compound; symmetry; case; method; remark; calculated Eg^dir [eV]; experimental value
Sn2Hf2S7Se; No. 8; uniaxial strain ∥ [001]: +2%; HSE06; -; 0.862; -
InS; No. 140; uniaxial strain ∥ [001]: +1.5%; PBEsol; -; 0.257; unstrained InS (orthorhombic, Pnnm): smallest direct gap 2.58 eV (single crystal, 10 K, optical absorption)
HfSiC2; No. 156; (0001) plane strained biaxially by +3%, remaining dimensions unchanged; HSE06@PBE; -; 1.739; -
CuAu-ordered AlGaAs2; -; -; HSEsol; -; 2.015; -
ZnMgSi2O6; No. 8; -; HSE06@PBE; -; 3.771; -
AlYN2; No. 123; -; GW (G0W0@LDA); -; 0.707; -
Mo4SSe7; No. 156; (0001) in-plane biaxial strain of -1.5%; HSE06@PBE; -; 1.784; -
Cs2S3; No. 36; -; GLLB-SC; -; 3.049; -
MgCsI3; No. 194; keeping the CsMnI3 lattice; PBE; -; 3.278; unstrained MgCsI3 (CsNiCl3 type, P63/mmc): band gap 4.8 eV (approximate value)
SnCd2O4; No. 227; -; r2SCAN; -; 0.594; -
2H-InCuO2; No. 194; -; HSE06; -; 2.648; -
AlPO4; No. 4; (010) in-plane biaxial strain of +1.5%; PBE; -; 5.428; -
ZnSnS2; No. 160; (0001) in-plane biaxial strain of +2.4%; HSE06@PBE; -; 1.314; -
NaLiS2; P63/mmc; -1.5% biaxial strain in the (0001) plane; HSE06@PBE; -; 1.856; -
AlSc2N3; No. 139; (110) in-plane biaxial strain of +2.4%; GW (G0W0@PBE); -; 1.542; -
GaAl2BN4; Cm; -; HSE06@PBE; -; 4.196; -
ZrSn2S6; No. 164; -; HSE06@PBE; -; 2.574; -
LaCsS2; No. 166; +4.5% shear, axes [0001] and [1-100]; HSE06@PBE; -; 3.620; -
GaAlO3; R32; -3.6% biaxial strain in the (11-20) plane; LDA; -; 4.319; GaAlO3 (alloy, R-3c): band gap 6.45 eV (film, XPS energy-loss onset)
HfO2; P-3m1; -; LDA; -; 4.811; HfO2 (phase not stated): smallest direct gap 5.9 eV
SiGe5N8; Pm; +0.75% uniaxial strain along [001]; WC; -; 2.435; -
NbTaO5; No. 11; (001) in-plane biaxial strain of -3%; PBE; -; 2.304; -
AlGaN2; No. 156; (0001) in-plane biaxial strain of +2%; HSE06@PBE; -; 3.890; -
LuYSc2O6; No. 6; -; PBE; doubtful; 3.322; -
NbTaAl2O8; No. 8; [100] axis strained by +3%, remaining dimensions unchanged; PBEsol; -; 3.030; -
HgZn3S4; Pm; +3% biaxial strain in the (010) plane; LDA; -; 0.624; -
TaAgO3; No. 167; -; PBEsol; -; 1.798; -
Ti2YKO6; No. 8; keeping the KLaTi2O6 lattice; HSE06; -; 4.217; -
willemite-II Si3N4; No. 220; -; PBEsol; -; 4.126; Si3N4 (cubic spinel, Fd-3m): band gap 4.8 eV (powder, soft X-ray absorption and emission spectroscopy)
GeBi2Te4; No. 166; -; HSE06; -; 0.927; band gap 0.18 eV
V2BiYO8; No. 119; (110) in-plane biaxial strain of -3%; PBEsol; -; 3.037; unstrained Bi0.5Y0.5VO4 (alloy, I41/amd): band gap 2.7 eV (diffuse reflectance onset)
InScO3; No. 161; (10-10) in-plane biaxial strain of +1%; PBEsol; -; 2.779; -